DFT results

Formula & Symmetry & Case & measured & Theory & V/N [Å³ per atom] \\
\hline
HfZnN2 & R-3m & - & - & DFT (PBEsol) & 13.6 \\
CoNbSi & F-43m & - & - & hybrid DFT (HSE06) & 14.4 \\
Ir3Cr & Pm-3m & - & - & optB88-vdW & 13.9 \\
RaBa2Se3 & P-3m1 & - & - & DFT (r2SCAN) & 37.8 \\
GeSeH2 & Cm & - & - & r2SCAN+rVV10 & 21.0 \\
LaCsTe2 & R3m & uniaxial [11-20] strain of -1.2% & - & DFT (PBEsol) & 41.5 \\
ordered Cs0.5Rb1.5SbF5 & Amm2 & - & - & DFT (PBEsol) & 19.8 \\
LiGaO2 & R-3m & - & LiGaO2 (Pna21): volume = 10.75 Å³/atom (diffraction) & DFT (PBEsol) & 10.8 \\
Ga2NP & Pmc21 & - & - & PET-MAD-S 1.6+D3(BJ) (machine-learned potential) & 15.2 \\
AuRbC2 & P4/mmm & - & - & DFT (PBEsol) & 25.7 \\
CdB2PbO6 & R-3 & - & - & DFT (PBEsol) & 11.3 \\
CuGeP2 & I-42d & - & - & vdW-DF3-opt2 & 18.7 \\